formula; space group; method; result; measured
HfMgTeO6; P42nm; HSE06; calculated direct gap E_g^dir 4.68 eV; -
MnGeAs2; I-42d; HSE06; calculated direct gap E_g^dir 1.99 eV; -
(NF3)(CF4); Cm; HSE06+D3; "calculated direct gap E_g^dir 9.41 eV; volumetric mass density 1.83 g/cm3; decomposition energy (negative if stable) 1 meV atom⁻¹"; -
Sr3SnS4; I-43m; HSE06; calculated direct gap E_g^dir 1.58 eV; -
Ti2PbBaO6; I4mm; HSE06; "calculated direct gap E_g^dir 3.64 eV; bandgap calculated with spin–orbit coupling (SOC) 3.22 eV"; -
Hf2PtCaO6; Cmmm; HSE06; calculated direct gap E_g^dir 2.89 eV; -
gamma-CuI; F-43m; HSE06; calculated direct gap E_g^dir 2.72 eV; band gap 2.95 eV
CuPN2; I-42d; HSE06; "calculated direct gap E_g^dir 3.72 eV; volumetric mass density 5.30 g/cm3; decomposition energy (negative if stable) -13 meV atom⁻¹"; -